First-principles data

C10H16N2O8Pd in P1, No. 1 (at a pressure of 1.5 GPa) was studied in DFT-LDA, where its computed electronic band gap equals 2.43 eV. monoclinic ferrocene (C10H10Fe) was studied in evGW0@r2SCAN, where its computed electronic band gap equals 5.26 eV. C3Se8 in P-1, No. 2 was studied in DFT-LDA, where its computed electronic band gap equals 0.95 eV. Within vdW-DF-cx, Pb2S3TeZn2 in Amm2, No. 38 (at a pressure of 2 GPa) (remark: doubtful: the gap is so narrow that the bands may be crossed or inverted) is found to have a computed electronic band gap of 0.12 eV. Within HSE06 hybrid DFT, Be2Pb2SSe3 in P3m1, No. 156 is found to have a computed electronic band gap of 0.65 eV. Ag2HfO6S in R3, No. 146 was studied in r2SCANh, where its computed electronic band gap equals 2.02 eV. Within ωB97X, AlInS3 in R3m, No. 160 is found to have a computed electronic band gap of 7.45 eV. V in Im-3m, No. 229 was studied in HSE06 hybrid DFT, where its computed electronic band gap equals 0.00 eV. As measured, it has a band gap of 0 eV (a metal, no gap). Pd3Y2Zn in P4/mmm, No. 123 (biaxial ε_∥ = +1%, (001) plane) was studied in HSE06 hybrid DFT, where its computed electronic band gap equals 0.00 eV. Within HSE06+D3(BJ), Hf2NbS3Te3 in P3m1 is found to have a computed electronic band gap of 0.00 eV. Bi2S3 in P31c, No. 159 (+1.6% biaxial strain in (0001), no Poisson relaxation) was studied in GLLB-SC, where its computed electronic band gap equals 2.34 eV. Measurements on unstrained Bi2S3 (Pnma) find a band gap of 1.3 eV (direct). Ge2Pb7C3 in Cm was studied in DFT (PBEsol), where its computed electronic band gap equals 0.00 eV. Within HSE06@PBE, Cs2O in Pnnm, No. 58 is found to have a computed electronic band gap of 2.36 eV. In the lab, Cs2O (R-3m) shows a band gap of 2.0 eV (approximate). Within DFT (PBEsol), Cr2N4TiV in Pmmm, No. 47 (at a pressure of 4 GPa) (remark: doubtful) is found to have a computed electronic band gap of 0.00 eV. Se3W in P4/mbm, No. 127 was studied in HSE06@PBE, where its computed electronic band gap equals 1.00 eV. Co2CrGaO6 in R3, No. 146 was studied in vdW-DF-C09, where its computed electronic band gap equals 0.30 eV. Within PBEsol+SOC, AuCrRh in P4/nmm, No. 129 (remark: not the ground state; doubtful) is found to have a computed electronic band gap of 0.00 eV. SrSi2-type BaSi2 (at a pressure of 4.5 GPa) was studied in HSE06 hybrid DFT, where its computed electronic band gap equals 0.34 eV. In experiments on BaSi2 (Pnma) at ambient pressure, the band gap is 1.24 eV (diffuse reflectance). Within DFT (PBEsol), F6NbV in I4/mmm, No. 139 (biaxial ε_∥ = +1%, (110) plane) is found to have a computed electronic band gap of 0.00 eV. Ge2PbSi in Pmm2, No. 25 (biaxial ε_∥ = -1.5%, (001) plane) was studied in rMS-RPBEl, where its computed electronic band gap equals 0.00 eV. La4OTl2 in I4/mmm, No. 139 was studied in HSE06 hybrid DFT, where its computed electronic band gap equals 0.00 eV. Within PBE0-1/3, Cd4Mg2S3Se2Te in Cm, No. 8 (sheared by +5.4% between the [100] and [010] axes) is found to have a computed electronic band gap of 2.97 eV. GaN2Y in P3m1, No. 156 (at a pressure of 3 GPa) was studied in DFT (PBEsol), where its computed electronic band gap equals 0.99 eV. Mg3P4Pd3 in P-43m, No. 215 (constrained to the Mg3Cu3P4 lattice) was studied in DFT-LDA, where its computed electronic band gap equals 0.00 eV.